rev-vdW-DF2 run on hexagonal GaTe (remark: doubtful: the gap is so narrow that the bands may be crossed or inverted) finished: calculated minimum direct energy gap = 0.417 eV [experiment: GaTe (P63/mmc): smallest direct gap 1.45 eV (film, optical transmission)]
revTPSS run on Ti₂CaBaO₆ (Amm2) finished: volume = 12 Å³ per atom
r2SCAN run on HfZr3S8 (I-42m), at 0.5 GPa finished: hole effective mass (harmonic mean over directions) = 0.519 m0
PBEsol run on In2AlGaO6 (Cm), +1.5% biaxial strain in the (001) plane finished: longest O bond length in the first coordination shell = 1.877 angstrom, out-of-plane strain normal to (001) = -0.957 %
r2SCAN run on Ge₃SiO₈ (P2/m), (100) biaxial strain, ε = +2% finished: hole effective mass (harmonic mean over directions) = 1.393 m0, strain-induced change in total energy = 10.14 meV per atom, ⟨σ∥⟩ (tension positive) = 9.369 GPa
PBE+D3(BJ) run on In2Ga4P5As (Cm), -3.6% uniaxial strain along [100] (remark: doubtful) finished: electron effective mass m* = 0.11 m0
r2SCAN run on γ-Si3N4 (Fd-3m), -1.5% biaxial strain in the (001) plane finished: volume = 8 Å³ per atom [experiment: unstrained Si3N4 (P63/m): volume 10.40 Å³/atom (295 K, diffraction)]
PBEsol run on Mn₂SeTe (C222), +2% strain applied along the [001] axis finished: max. atomic spin moment ms = 3.868 μ_B, strain-induced change in total energy = 0.626 meV per atom, axial stress under uniaxial loading (tensile positive) = 0.402 GPa
PBEsol run on TiHfSi₄ (Amm2), uniaxial [100] strain of +2%, laterally clamped finished: ⟨dNN⟩ = 2.545 angstrom, minimum distance from Hf to its nearest neighbors = 2.676 angstrom, longest Hf bond length in the first coordination shell = 2.954 angstrom
LDA run on ZnMnSeTe (R-3m), on the lattice of CdMnSeTe finished: ⟨dNN⟩ = 2.653 angstrom, avg. NN distance at the Zn site (6 neighbors) = 2.891 angstrom
SevenNet-0 (machine-learned potential) run on hcp Ni (remark: without LO-TO splitting) finished: top zone-centre optical mode = 324 1/cm
PET-OMat-S (machine-learned potential) run on SiTiN (Pmn2₁) finished: softest optical mode frequency at q = 0 (negative if unstable) = 119.4 1/cm
PBEsol run on BiInNi₂ (Pmn2₁), +1.2% strain applied along the [010] axis finished: longest Ni bond length in the first coordination shell = 2.914 angstrom, average lateral strain = -0.454 %
PET-OMat-S (machine-learned potential) run on IrCo2Ga3 (P4/mmm) finished: volume = 13 Å³ per atom
PBE run on SnGeSi₂O₈ (Imm2), external pressure of 10 GPa finished: hole effective mass (harmonic mean over directions) = 1.290 m0
r2SCAN run on GaBBi2 (P3m1) (remark: doubtful: it includes the strain energy of another functional's geometry) finished: formation energy from the elements = 0.5 eV per atom